Computed values

Q: What does MACE-MPA-0 (machine-learned potential) give for TaW5Mo [Fmm2] (-3% biaxial strain in the (001) plane)?
A: The strain energy is 53.57 meV per atom and the avg. in-plane stress (+ = tension) is -18.50 GPa.

Q: What does rev-vdW-DF2 give for rhombohedral AgCN [R3m]?
A: The average volume per atom is 18.2 Å³ per atom.

In the lab, C20H20F6O4PS12 (P-1) at ambient pressure shows a volume of 12.20 Å³/atom (293 K, diffraction).
Q: What does HSE06+D3(BJ) give for triclinic C20H20F6O4PS12 [P-1] (at a pressure of 1.5 GPa)?
A: The average volume per atom is 10.7 Å³ per atom.

Task: estimate the BEEF-vdW result for tetragonal La2RhAl4Ge2 [I4/mmm].
Answer: density of states within about 0.2 eV of the Fermi energy 0.504 states/eV per atom

Task: estimate the EAM (force field) result for trigonal FeNi2 [P-3m1].
Answer: Voigt–Reuss–Hill shear modulus 63.41 GPa, Hill-averaged Young's modulus 167.4 GPa, elastic stiffness coefficient c11 281.2 GPa, elastic stiffness coefficient c12 108.4 GPa, elastic stiffness coefficient c13 76.33 GPa and elastic stiffness coefficient c33 307.6 GPa

Q: What does HSE06 hybrid DFT give for Li2PbF6 [P321]?
A: The calculated smallest direct gap is 5.499 eV.

Task: estimate the DFT-LDA result for tetragonal Zr2Cu2GeSiSb2 [P-4m2].
Answer: calculated energy gap 0.00 eV

Task: estimate the LAK result for orthorhombic W2Si3Ge [Amm2] (remark: doubtful: it includes the strain energy of another functional's geometry).
Answer: heat of formation -0.08 eV per atom

Task: estimate the HSE06+D3 result for rhombohedral ZnIn2Se4 [R3m] (+1% biaxial strain parallel to (0001)).
Answer: εzz (z normal to the (0001) plane) -0.552 %

Q: What does PET-OMat-S (machine-learned potential) give for orthorhombic Ca2Zn4AlGa3 [C222]?
A: The minimum optical phonon frequency ω_min at the Γ point (imaginary modes negative) is 52.49 cm-1.

Task: estimate the PET-OMAD-S (machine-learned potential) result for tetragonal Hf2WPt [P4/mmm].
Answer: elastic stiffness coefficient c44 73.72 GPa, ν_VRH 0.342, longitudinal acoustic velocity (polycrystalline average) 3.904 km s⁻¹, polycrystalline transverse sound velocity 1.912 km s⁻¹ and Debye characteristic temperature from elastic data 244.9 K

Task: estimate the AM05+SOC result for cubic TiFe4In [F-43m] (remark: doubtful).
Answer: total magnetic moment per atom 1.09 Bohr magnetons per atom